Simulation summary

compound  symmetry  case  method  remark  result  lab value
FeCo3PdNi3  P-4m2  +2.4% uniaxial strain along [001]  PBEsol  -  density of states within about 0.2 eV of the Fermi level 1.141 states/eV per atom; spin polarisation near the Fermi level -69.88 %; largest spin moment on one atom 2.592 μB  -
sodium magnesium fluoride (NaMgF3)  Pm-3m  -  HSE06@PBE  -  calculated smallest direct gap 8.735 eV  -
Ce2Zn17  R-3m  -  PET-OMat-S (machine-learned potential)  -  formation energy -0.2 eV/atom  -
ScBiAl2O6  R3  +3% biaxial strain in the (0001) plane  SevenNet-l3i5 (machine-learned potential)  -  volume 11 Å³/atom  -
Mg4ZnSe5  I4/m  -  PBE  -  mean electron effective mass 0.30 m_e  -
SnSi2O6  C2  at 9 GPa  PBE  -  hole mass (harmonic mean over directions) 2.658 m_e  -
Pb2LaIrO6  R-3  -  TPSS  -  net magnetic moment 0.0 μB/atom  -
AlBN2  P3m1  -3% uniaxial strain along [11-20], other dimensions held  HSEsol  -  calculated smallest direct gap 6.491 eV  -
BaCaTi2O6  Fm-3m  -1.2% biaxial strain in the (001) plane  PET-OMat-S+D3(BJ) (machine-learned potential)  -  energy relative to the unstrained cell 4.049 meV/atom; mean in-plane stress, positive in tension -4.519 GPa  -
HfNbN2  P-6m2  +1.5% biaxial strain in the (0001) plane  revPBE  -  density of states within about 0.2 eV of the Fermi level 0.403 states/eV per atom; mean Fermi velocity 4.321 10⁵ m/s  -
Ca3MgCrO6  C2/c  -  r2SCAN  -  net magnetic moment 0.2 μB/atom  -
CsCl-type MgY  -  -  PET-MAD-S 1.6 (machine-learned potential)  -  volume 28 Å³/atom  volume = 27.65 Å³/atom (diffraction)
ordered Mg0.5Zn0.5O  P3m1  -  SevenNet-l3i5 (machine-learned potential)  -  energy relative to the C2/m structure -35.04 meV/atom  -
CrTi2HfN4  P2/m  +0.8% biaxial strain in the (001) plane  PET-OMat-S (machine-learned potential)  -  energy relative to the unstrained cell 1.630 meV/atom; mean in-plane stress, positive in tension 3.246 GPa  -
Fe7Co4Ni3  P4/mmm  -1.5% uniaxial strain along [001]  PBEsol  -  mean transverse strain 0.653 %  -
niobium metal (Nb)  -  -  revPBE  -  density of states within about 0.2 eV of the Fermi level 1.558 states/eV per atom; mean Fermi velocity 5.445 10⁵ m/s; elastic constant C11 246.7 GPa; elastic constant C12 129.6 GPa  C11 = 247.4 GPa (bcc, single crystal, ultrasonic), C12 = 134 GPa (cubic, single crystal, 298 K)
Fe2PtPd2Ni3  Pmm2  -  PET-OMat-S (machine-learned potential)  -  formation energy -0.1 eV/atom  -
Pb3HfTi2O9  Cm  -  SevenNet-l3i5+D3(BJ) (machine-learned potential)  -  bulk modulus 104 GPa  -
YCo4Sb2  P42/mnm  -  PBE  -  net magnetic moment 0.6 μB/atom  -
NbZr2TiO8  P-4m2  -  PBE  doubtful  density of states within about 0.4 eV of the Fermi level 0.304 states/eV per atom; spin polarisation near the Fermi level 35.85 %  -
zinc-blende aluminium phosphide  F-43m  +0.75% shear strain between [110] and [001]  GW (G0W0 from PBE)  -  calculated smallest direct gap 4.056 eV  unstrained AlP (F-43m): smallest direct gap = 3.62 eV (experimental value from Madelung's handbook)
ordered Cd0.5Hg0.5S  P-4m2  -  PBEsol  -  bulk modulus 61 GPa  -
HfNbCN  P4/mmm  -  LDA  -  density of states within about 0.2 eV of the Fermi level 0.349 states/eV per atom; mean Fermi velocity 8.008 10⁵ m/s  -
InGa5P3As3  Cm  -2.25% biaxial strain in the (001) plane  HSE06@PBE  -  calculated band gap 1.5 eV  -
hcp aluminum  P63/mmc  -  PET-OMAD-S (machine-learned potential)  -  shear modulus (Hill average) 19.54 GPa; Young's modulus (Hill average) 54.11 GPa; elastic constant C11 119.7 GPa; elastic constant C12 61.14 GPa; elastic constant C13 53.21 GPa; elastic constant C33 128.2 GPa  Al (A1 (fcc), Fm-3m): shear modulus = 27.2 GPa (polycrystal); Al (Fm-3m): Young's modulus = 70 GPa (bulk)
In6GaAlN8  P3m1  -  PBEsol  -  hole mass (harmonic mean over directions) 0.140 m_e  -
Hf2CN  P4/mmm  -  PET-MAD-S 1.6 (machine-learned potential)  -  lowest optical phonon at the zone centre (negative if imaginary) 136.4 cm⁻¹  -
CaCu2Si2  I4/mmm  at 4 GPa  PBEsol  -  volume 15 Å³/atom  CaCu2Si2 (I4/mmm) at ambient pressure: volume = 16.32 Å³/atom (diffraction)
HfNbSi4  Amm2  -  LAK  -  density of states within about 0.2 eV of the Fermi level 0.390 states/eV per atom  -
GaAl2As2Sb  P3m1  on the lattice of GaAl2P2Sb  LDA  doubtful: differences from other cells or methods may come from unequal k-meshes, smearings or other settings  elastic constant C44 30.55 GPa  -
NiPt  Pm-3m  at 1.5 GPa  r2SCAN  -  density of states within about 0.2 eV of the Fermi level 1.501 states/eV per atom; mean Fermi velocity 3.532 10⁵ m/s  -
Mo2Si5C7  R3m  at 2 GPa  PBEsol  -  lattice constant a 3.082 Å; lattice constant c 55.51 Å; density 4.543 g/cm³; mean distance to the nearest neighbour 1.904 Å; shortest distance from Si to its first shell of neighbours 1.880 Å; longest distance from Si to its first shell of neighbours 1.907 Å  -